First-principles data

At the r2SCANh level, Cd5 Cu1 Mg17 S24 Tl1 (space group P1, #1) shows a calculated band gap of 1.83 eV.
At the DD-r2SCANH with spin-orbit coupling level, Al3 In1 Sb4 (space group I-42m, #121) shows a calculated band gap of 1.47 eV.
At the PBE0 level, Y2Be2O5 (space group P-1) shows a calculated band gap of 6.43 eV.
According to hybrid DFT (HSE06), Rb2O2 (space group Immm) has a calculated band gap of 3.39 eV.
According to hybrid DFT (HSE06), Al2 C1 Nb3 (space group P4132, #213) has a calculated band gap of 0.00 eV.
According to hybrid DFT (HSE06), Bi1 I2 Li1 Se1 (space group P3c1, #158) has a calculated band gap of 1.69 eV.
At the HSE06 with spin-orbit coupling level, C2 Pb1 Si1 (space group P3m1, #156) shows a calculated band gap of 1.46 eV.
At the hybrid DFT (HSE06) level, Ag2Nb3O7F3 (space group Cc) shows a calculated band gap of 3.38 eV.
At the hybrid DFT (HSE06) level, Au1 Ca6 Ga18 La5 O6 S36 (space group P1, #1) shows a calculated band gap of 1.78 eV.
According to hybrid DFT (HSE06), Ag1 Ga1 Mg2 Se4 (space group Pmn21, #31) has a calculated band gap of 2.57 eV.
According to hybrid DFT (HSE06), Ba1 Mn2 O9 Se1 Sr2 (space group P21, #4) has a calculated band gap of 3.89 eV.
At the DFT (r2SCAN) level, BaPbO2 (space group P21/c) shows a calculated band gap of 2.42 eV.
According to hybrid DFT (HSE06), Sc2Mo3O12 (space group Ia-3d) has a calculated band gap of 5.05 eV.
At the hybrid DFT (HSE06) level, Bi2 Mo1 O9 Ti1 Zn1 (space group Cm, #8) shows a calculated band gap of 2.67 eV.
According to hybrid DFT (HSE06), Bi3 Ga5 O12 (space group Ia-3d, #230) has a calculated band gap of 4.44 eV.
According to r2SCAN+rVV10, Eu1 Pd15 Se32 (space group P1, #1) has a calculated band gap of 0.00 eV.
At the DFT (r2SCAN) level, Ho6 Ni16 Si7 (space group Fm-3m, #225) (remark: 4f levels left out) shows a calculated band gap of 0.00 eV.
According to HSE06+D3, SbF3 (space group Ama2) has a calculated band gap of 5.74 eV. As measured, it has an optical gap of 4.3 eV (UV-vis-NIR absorption edge).
According to DD-r2SCANH with spin-orbit coupling, Ir1 Os1 P7 Si1 (space group P1, #1) has a calculated band gap of 1.77 eV.
At the DFT (r2SCAN) level, Ti8N9 (space group C2/m) shows a calculated band gap of 0.00 eV.
According to DD-r2SCANH with spin-orbit coupling, AuScO2 (space group R-3m) has a calculated band gap of 2.99 eV.
According to DFT (r2SCAN), Ag5 Ni1 Ti4 (space group P4/mmm, #123) has a calculated band gap of 0.00 eV.
According to hybrid DFT (HSE06), NH4AgMg2F6 (space group I-42m) has a calculated band gap of 5.18 eV.
According to hybrid DFT (HSE06), Ga9 K7 S16 (space group P1, #1) has a calculated band gap of 3.44 eV.